Calculated properties

Q: What does r2SCAN+SOC give for the VNbO$_{4}$ (100) surface in Cmm2, #35 (6.6 Å thick layer)?
A: The total magnetic moment per atom is 0.33 Bohr magnetons per atom.

Q: What does r2SCAN give for In-site Si (site 1 of 2) in Sc$_{12}$In$_{3}$Sn in P4/mmm, #123 (1 out of 6)?
A: The cell length a is 4.498 angstrom, the length of lattice vector c is 17.93 angstrom, the average distance from the impurity site to the 12 nearest atoms is 3.093 angstrom and the volume change per atom is -1.873 %.

Q: What does PBEsol give for a neutral Ag-on-In antisite in Pd2AgCuIn in R3m (35-atom cell)?
A: The density of states N(E) averaged over approximately E$_{F}$ ± 0.4 eV is 0.566 states/eV per atom.

Task: estimate the r2SCAN+D3(BJ)-ATM result for the Ba$_{8}$Sr$_{6}$Ir (11$\bar{2}$0) surface in R$\bar{3}$, #148 (11.4 Å thick layer).
Answer: density of states N(E) averaged over approximately E$_{F}$ ± 0.2 eV 1.203 states/eV per atom

Task: estimate the PBEsol+DMFT result for a neutral Co-on-Ni antisite (site 1 of 2) in CoPtNi6 in P-6m2 (24-atom cell).
Answer: maximum dynamically screened moment of a d shell in the paramagnetic state 1.537 μ_B and max. instantaneous d moment 1.858 μ_B

Task: estimate the MS0 result for the (10-10) surface of Pb6Se5Te in P-3m1 (7.5 Å film).
Answer: ionization potential 5.14 eV

Task: estimate the WC result for the Zn$_{2}$ZrF$_{8}$ (001) surface in C2/m, #12 (4.3 Å thick layer).
Answer: calculated energy gap 5.04 eV

Q: What does HSE06 give for the (001) surface of α-cristobalite SiO2 in P41212 (5.3 Å film)?
A: The calculated E$_{g}$ (direct) is 5.266 eV.
As measured, bulk SiO2 (P42/mnm) has an optical gap of 8.75 eV (single crystal, 290 K, optical absorption threshold).